We ran HISS on hexagonal Al₆CuSi₂ [P-62m, No. 189] and found that its computed energy gap is 0.00 eV.
When monoclinic Be₂CsCl₅ [C2, No. 5] is calculated with r2SCAN0, the computed energy gap is 8.54 eV.
When KB3S5 [P1] (+2.4% uniaxial strain along [010]) is calculated with DD-PBE0, the computed energy gap is 4.45 eV.
We ran SCAN on hexagonal Al₂Pt₄ZrY [P-6m2, No. 187] and found that its computed energy gap is 0.00 eV.
When rhombohedral ordered AlAs₀.₂Sb₀.₈ [R3m, No. 160] is calculated with TASK, the computed energy gap is 1.63 eV.
When orthorhombic ZrSi₂ [Cmmm, No. 65] is calculated with HSE12s, the computed energy gap is 0.00 eV. In the lab, ZrSi2 (Cmcm) shows a band gap of 0 eV (metallic, no gap).
We ran DFT-HSE06 on LiTe [P-1] and found that its computed energy gap is 0.93 eV.
We ran vdW-DF-cx on cubic MgInF₃ [Pm-3m, No. 221] and found that its computed energy gap is 2.90 eV.
We ran DFT-PBEsol on orthorhombic Co₂N [Pnnm, No. 58] (+2.4% biaxial strain in the (001) plane) and found that its computed energy gap is 0.00 eV.
When cubic Cu₄PtAl [F-43m, No. 216] is calculated with HSEsol+SOC, the computed energy gap is 0.00 eV.
When wurtzite-stannite HgCu₂SiS₄ is calculated with HISS, the computed energy gap is 2.29 eV.
When rhombohedral SnPbO₃ [R-3, No. 148] is calculated with HISS, the computed energy gap is 4.70 eV. Experiment gives SnPbO3 (Fd-3m) a band gap of 2.8 eV (powder, UV-vis diffuse reflectance).
When monoclinic P₂Se [C2/m, No. 12] is calculated with r2SCAN+D4+SOC, the computed energy gap is 0.50 eV.
We ran r2SCAN+SOC on rhombohedral Sb₂Se₂Te [R-3m, No. 166] and found that its computed energy gap is 0.32 eV.
We ran DFT (LDA) on monoclinic ZnCd₂SeTeS [Cc, No. 9] and found that its computed energy gap is 0.71 eV.
When rhombohedral ordered Mg₀.₇₅Zn₀.₂₅O [R-3m, No. 166] (-0.8% uniaxial strain along [1-100]) is calculated with DFT-HSE06, the computed energy gap is 5.19 eV.
We ran GW (G0W0@r2SCAN) on AgBO2 [C2/c] and found that its computed energy gap is 3.58 eV.
When rhombohedral GaIn₃Sc₃N₇ [R3m, No. 160] (+1% biaxial strain in the (0001) plane, other dimensions held) is calculated with DFT-HSE06, the computed energy gap is 1.73 eV.
We ran DFT-PBEsol on SnB2TiO6 [R-3] (+1.6% biaxial strain in the (11-20) plane, other dimensions held) and found that its computed energy gap is 2.03 eV.
We ran DFT-HSE06 on HfGeSe4 [I41/a] (+1.2% uniaxial strain along [100]) and found that its computed energy gap is 0.00 eV.
When gamma-PbCsI₃ [Pnma, No. 62] is calculated with DFT-HSE06, the computed energy gap is 3.25 eV.
When rhombohedral PbPtF₆ [R-3, No. 148] is calculated with DFT-HSE06, the computed energy gap is 4.18 eV.
When orthorhombic ordered In₀.₆Al₀.₄P₀.₈Sb₀.₂ [Imm2, No. 44] (on the lattice of In3Al2P4As) is calculated with DFT-HSE06, the computed energy gap is 1.23 eV.
When tetragonal AlB₂N₃ [I-4m2, No. 119] (+2.25% biaxial strain in the (110) plane, other dimensions held) is calculated with DFT (LDA), the computed energy gap is 2.95 eV.
When tetragonal ordered In₀.₅Ga₀.₅As₀.₅Sb₀.₅ [P4mm, No. 99] (+1.5% biaxial strain in the (001) plane) is calculated with DFT-PBEsol, the computed energy gap is 0.00 eV.
When trigonal Al₂InN₃ [P3m1, No. 156] (+2.25% biaxial strain in the (10-10) plane, other dimensions held) is calculated with DFT-HSE06, the computed energy gap is 1.93 eV.
When orthorhombic SnGeSi₄ [Imm2, No. 44] is calculated with DFT (LDA), the computed energy gap is 0.20 eV.
We ran DFT-PBEsol on tetragonal Co₂CaSiSb [I4mm, No. 107] (+2.4% biaxial strain in the (001) plane, other dimensions held) and found that its computed energy gap is 0.00 eV.
When PbGeO4 [P-421m] (on the lattice of SnGeO4) is calculated with HISS, the computed energy gap is 3.56 eV.
We ran DFT-PBEsol on trigonal BaSi2 [P-3m1] and found that its computed energy gap is 0.00 eV. As measured, BaSi2 (Pnma) has a band gap of 1.3 eV.
We ran GW (G0W0@r2SCAN) on monoclinic ordered CaIn₁.₅Ga₀.₅Te₄ [Pm, No. 6] and found that its computed energy gap is 1.59 eV.
When SiGeCl4 [Pmn21] (+3% biaxial strain in the (100) plane, other dimensions held) is calculated with DFT (LDA), the computed energy gap is 1.82 eV.